DFT (r2SCAN) predicts that ZrCo7 (Fm-3m, no. 225) (lattice fixed to that of ZrIr7) has a B0 of 54 GPa.
SevenNet-l3i5 (machine-learned potential) predicts that WC-type molybdenum mononitride has an arithmetic mean of the Voigt and Reuss shear moduli of 105.5 GPa, a polycrystalline Young's modulus (Hill) of 288.0 GPa, a single-crystal elastic constant C11 of 481.2 GPa, a single-crystal elastic constant C12 of 274.1 GPa, a single-crystal elastic constant C13 of 258.8 GPa and a single-crystal elastic constant C33 of 674.4 GPa. Measurements on MoN (P63mc) find a shear modulus of 190 GPa (ultrasonic sound velocities).
DFT (r2SCAN) gives Cd3Be2STe4 (Cm) (+1.5% shear strain between [010] and [100]) (remark: doubtful) a harmonic average of the effective mass of holes over crystal directions of 0.323 m0.
DFT (LDA) gives VPt3 (Pmmn, no. 59) (remark: doubtful: it includes the strain energy of another functional's geometry) an enthalpy of formation of -0.5 eV atom⁻¹. Measurements on VPt3 (I4/mmm) find a formation enthalpy of -110 kJ/mol (direct synthesis calorimetry at 1473 K).
DFT (r2SCAN) gives Ga5N3O3 (Pmm2, no. 25) (remark: doubtful) a harmonic average of the effective mass of holes over crystal directions of 2.445 m0.
HSE06+D3(BJ) predicts that AsSe (P21/c) (at 2 GPa) has a theoretical band gap Eg of 1.5 eV. Experimentally, AsSe (amorphous) at ambient pressure has an optical gap of 1.55 eV (298 K, photon energy where absorption coefficient is about 8 cm-1, optical transmission).
PET-OMat-S (machine-learned potential) gives Fe4Pt3Ni (Pmmm, no. 47) a cell volume per atom of 13 Å3/atom.
MACE-MPA-0 (machine-learned potential) predicts that Pd3InSn2 (P6/mmm, no. 191) (remark: without LO-TO splitting) has a highest Γ-point phonon frequency of 202 1/cm.
DFT (PBEsol) predicts that Ge2SnS3 (P-3m1, no. 164) (remark: without LO-TO splitting) has a highest Γ-point phonon frequency of 248 1/cm.
MS0 gives Hf3IrAu2Al3 (P-62m, no. 189) a density of electronic states g(E) within roughly 0.2 eV on either side of the Fermi level of 0.460 states/eV per atom.
DFT (r2SCAN) gives Cu2In2SnSb (R3m, no. 160) (lattice fixed to that of Au2In2SnSb) an arithmetic mean of the Voigt and Reuss shear moduli of 13.11 GPa, a polycrystalline Young's modulus (Hill) of 34.80 GPa, a single-crystal elastic constant C11 of 55.02 GPa, a single-crystal elastic constant C12 of 21.85 GPa, a single-crystal elastic constant C13 of 24.74 GPa and a single-crystal elastic constant C33 of 49.05 GPa.
hybrid DFT (HSE06) predicts that NbMn2Te6 (C2/m) has a density of electronic states g(E) within roughly 0.2 eV on either side of the Fermi level of 0.439 states/eV per atom, a degree of spin polarisation around EF of 33.99 % and a maximum local spin moment of 3.939 Bohr magnetons.
PET-MAD-S 1.6 (machine-learned potential) predicts that Cu2CdSnS2Se2 (Fmm2) has a cell volume per atom of 23 Å3/atom.
vdW-DF3-opt1 predicts that In3Ga4P6As (R3m, no. 160) (remark: doubtful: it includes the strain energy of another functional's geometry) has an enthalpy of formation of -0.3 eV atom⁻¹.
TPSS predicts that Zr4Co3NiSi4 (Pm, no. 6) (+2.25% shear deformation between [010] and [001]) has a theoretical band gap Eg of 0.0 eV.
PET-OMat-S (machine-learned potential) gives YHf4Mn5 (P4/mmm, no. 123) a single-crystal elastic constant C44 of 43.99 GPa, an isotropic Poisson ratio (VRH) of 0.280, a vL (polycrystal) of 3.803 km s⁻¹, a transverse acoustic velocity vT in polycrystalline form of 2.104 km s⁻¹ and a θD^el of 273.3 K.
DFT (r2SCAN) predicts that HfNi5 (Cmmm) has an enthalpy of formation of -0.3 eV atom⁻¹.
PET-MAD-S 1.6 (machine-learned potential) predicts that SrLa2Cu3Ag3 (P-62m, no. 189) (uniaxial strain ε = -0.8% along [11-20]) has a strain energy Es of 0.252 meV atom⁻¹ and a stress along the uniaxial loading direction (positive for tension) of -0.405 GPa.
DFT (PBEsol) predicts that wurtzite zinc telluride has a lowest ω_opt(Γ) (< 0 if imaginary) of 44.21 1/cm.
TM predicts that NbRh (P4/mmm, no. 123) has a density of electronic states g(E) within roughly 0.2 eV on either side of the Fermi level of 0.821 states/eV per atom and an average vF of 6.104 10⁵ m/s.
DFT (LDA) predicts that Mo3Pd2 (I4/mmm) has a density of electronic states g(E) within roughly 0.2 eV on either side of the Fermi level of 0.930 states/eV per atom.
SevenNet-l3i5 (machine-learned potential) gives NaLiHfTeO6 (R3, no. 146) an enthalpy of formation of -2.1 eV atom⁻¹.
DFT (PBEsol) predicts that AgAlTe2 (I-42d) (-1.5% biaxial strain in the (100) plane) has a theoretical band gap Eg of 1.1 eV. Experimentally, unstrained AgAlTe2 (chalcopyrite, I-42d) has a band gap of 2.27 eV (direct).
DFT (r2SCAN) predicts that Ba2Ag2HfSe4S (Cm, no. 8) has an average electron effective mass of 0.45 m0.